First-principles data

We ran SevenNet-l3i5 (machine-learned potential) on Cd3Zn2Se2S2Te (Imm2) and found that its polycrystalline shear modulus in the Voigt-Reuss-Hill approximation is 17.27 GPa, its VRH-averaged elastic modulus E is 46.53 GPa, its highest phonon frequency at q = 0 for the cell used in the calculation is 282.4 cm^-1, its mixing enthalpy with respect to Imm2 Cd$_3$Zn$_2$Se$_4$Te and Imm2 Cd$_3$Zn$_2$S$_4$Te is -2.014 meV/atom, its Poisson's ratio (Voigt–Reuss–Hill average) is 0.347 and its isotropic aggregate V$_P$ is 3.816 km/s. When FeCo2NiN (P4/mmm) (on the lattice of FeCo2PdN) is calculated with r2SCAN meta-GGA, the mean nearest-neighbour distance is 2.052 angstrom and the average distance from the Ni site to its 12 nearest neighbors is 2.692 angstrom. When BiSbS$_2$Te (P2/m) is calculated with HSE06+D3(BJ), the theoretical band gap E$_g$ is 1.24 eV. We ran HSE06 hybrid DFT on Cd$_3$PbSe$_4$ (Pmmm) (keeping the Ca$_3$PbSe$_4$ lattice) and found that its theoretical band gap E$_g$ is 0.00 eV. When beta-aluminum titanate (Cmcm) (+2.4% uniaxial deformation along [010]) is calculated with rigid-ion Morse (force field) (remark: doubtful: it relaxed to a cell whose proportions differ from the given one's by over 8%), the average volume per atom is 10.4 Å3/atom. When TaNbNi$_4$Al$_6$ (I4/mmm) is calculated with r2SCAN meta-GGA, the DOS within ~0.4 eV of E$_F$ is 0.406 states/eV per atom. In the lab, unstrained CaO (Fm-3m) shows a volume of 13.95 Å³/atom (298 K, diffraction). When calcium oxide (biaxial ε$_∥$ = -1%, (110) plane) is calculated with BLYP+D3, the average volume per atom is 13.6 Å3/atom. When Hf$_2$TiSe$_3$Te$_3$ (P3m1) (under an applied pressure of 2 GPa) is calculated with WC, the DOS within ~0.2 eV of E$_F$ is 0.309 states/eV per atom. We ran DFT (PBEsol) on BaSrO$_4$ (Cmmm) (biaxial ε$_∥$ = +0.5%, (100) plane) and found that its lowest zone-centre optic mode frequency (negative when imaginary) is -120.7 cm^-1, its direction-averaged optical dielectric constant is 3.520 and its zero-frequency electronic refractive index (directional average) is 1.876. When ZrVW$_2$ (P4/mmm) is calculated with PBEsol+DMFT, the long-time d-shell moment in the paramagnet (maximum over sites) is 0.173 Bohr magnetons, the largest instantaneous d-electron local moment is 1.765 Bohr magnetons and the quasiparticle mass enhancement is 1.061. When MgYNi4 (F-43m) is calculated with DFT (PBEsol), the DOS within ~0.2 eV of E$_F$ is 0.865 states/eV per atom. Experimentally, LaO (NaCl type, Fm-3m) has a resistivity of 270 μΩ cm (300 K). We ran DFT (PBEsol) on lanthanum monoxide (Fddd) (remark: doubtful) and found that its electron-phonon resistivity at 300 K is 65.6 μΩ·cm.